SbScY (100) in P4/nmm, 6.4 Å film by MS-PBEl (remark: doubtful: it includes the strain energy of another functional's geometry) → surface energy σ 1.15 J m⁻²
delafossite AgInO<sub>2</sub> in R-3m, Fe<sub>In</sub> defect, 14.3% Fe by PBEsol0 (remark: doubtful) → calculated maximum gap around the Fermi energy 2.328 eV; vs observed: undoped AgInO2 (3-layer polytype, R-3m): band gap = 2.05 eV (powder, diffuse reflectance)
Ag<sub>4</sub>Pt<sub>7</sub> (001) in C2/m, 13.4 Å film by PET-OMAD-S (machine-learned potential) → surface energy σ 1.67 J m⁻²
CaCs<sub>2</sub>F<sub>4</sub> in I4/mmm by HSE06 → unit cell dimension a 4.524 Å, cell parameter along the c axis 14.97 Å, ρ<sub>calc</sub> 4.138 g/cm^3, average nearest-neighbor distance 2.470 Å, shortest interatomic distance 2.261 Å
Al8AsP3Sb4 in C2 by r²SCAN (remark: doubtful) → conduction-band effective mass 0.33 m_0
Al<sub>3</sub>CuNiPt in P3m1, V<sub>Al</sub><sup>×</sup> defect (next to 6 Al, 3 Cu, 2 Ni and 3 Pt), 36-atom cell, from the pure elements by HSE06 (remark: doubtful: it includes the strain energy of another functional's geometry) → E<sub>f</sub> 0.88 eV
Ge<sub>2</sub>Ni<sub>2</sub>Pd in P1, Au<sub>Pd</sub> defect (12-fold site), 1 in 6 by r2SCAN+SOC → near-Fermi-level density of states (DOS, window half-width ≈ 0.4 eV) 0.412 states/eV per atom
BrC<sub>9</sub>Si<sub>10</sub> in Cm, far pair by HSE06 → calculated maximum gap around the Fermi energy 0.687 eV, calculated electronic gap between occupied and empty levels 0.000 eV
CoTe in P4/nmm, free-standing 2D crystal, 2 layers by HSE06 → vacuum work function 4.39 eV
Hf<sub>4</sub>S<sub>4</sub>Se<sub>3</sub>Te in P3m1, As<sub>S</sub> defect (site 1 of 4), 1 in 12 by rev-vdW-DF2 → near-Fermi-level density of states (DOS, window half-width ≈ 0.4 eV) 0.224 states/eV per atom
In<sub>5</sub>Sr (11-20) in P6/mmm, 10.3 Å film by TM (remark: doubtful) → near-Fermi-level density of states (DOS, window half-width ≈ 0.2 eV) 0.502 states/eV per atom
langasite Ba<sub>3</sub>Fe<sub>3</sub>NbO<sub>14</sub>Si<sub>2</sub>, Ge<sub>Si</sub> defect, 1 in 4 by GGA-PBEsol (remark: not the ground state) → calculated maximum gap around the Fermi energy 0.761 eV, calculated electronic gap between occupied and empty levels 0.761 eV
L21 AlMnRh<sub>2</sub> (110), 4.2 Å film by PBEsol+DMFT → largest paramagnetic-state d-shell local moment at long times 4.051 μ_B, largest instantaneous d-shell moment m<sub>inst</sub> 4.141 μ_B
Cd<sub>3</sub>Hg<sub>2</sub>STe<sub>4</sub> (010) in P1, 6.7 Å film by HSE06 → average nearest-neighbor distance 2.682 Å, film thickness (nucleus to nucleus) 5.095 Å, shortest interatomic distance 2.477 Å
GeNi<sub>5</sub> (100) in C2/m, 14.7 Å film by r2SCAN+rVV10 → total magnetic moment per atom 0.37 μB/atom
Ta2Si in I4/mcm by rMS-RPBEl → near-Fermi-level density of states (DOS, window half-width ≈ 0.4 eV) 0.578 states/eV per atom
Ga<sub>12</sub>TiY<sub>3</sub> in P4/mmm, Ga<sub>i</sub><sup>×</sup> defect, 32-atom cell by r²SCAN → maximum host-atom displacement Δr<sub>max</sub> 2.683 Å
AsIn<sub>3</sub>SSe<sub>2</sub> (100) in Pmn2<sub>1</sub>, 4.1 Å film by HSE06 → E<sub>vac</sub> − E<sub>VBM</sub> 6.30 eV
La4CoBi2 in I4/mmm by r²SCAN → unit cell dimension a 5.013 Å, cell parameter along the c axis 17.95 Å, ρ<sub>calc</sub> 7.600 g/cm^3, average nearest-neighbor distance 2.906 Å, shortest interatomic distance 2.507 Å
Ga<sub>2</sub>SeTe in P-1, Se<sub>Ga</sub><sup>×</sup> defect (site 4 of 4), 32-atom cell by rVV10 → average outward relaxation of the first-neighbor shell around the defect 0.215 Å, maximum host-atom displacement Δr<sub>max</sub> 0.922 Å
F<sub>6</sub>PbSr<sub>2</sub> in Immm by GGA-PBEsol → ΔH<sub>f</sub> -3.40 eV/atom
Ge<sub>5</sub>Si<sub>6</sub>Sn<sub>5</sub> in P3m1, In<sub>Ge</sub> defect (site 5 of 5), 1 in 15 by r2SCAN+D3(BJ) → substitution energy E<sub>sub</sub> 0.14 eV
Ni5O8 in C2/m, (100) surface, 9.0 Å film by HSE06 (remark: not the ground state) → surface energy σ 0.62 J m⁻²
MnRuCoGa in F-43m, (110) surface, 8.2 Å film by r²SCAN → surface energy σ 2.02 J m⁻²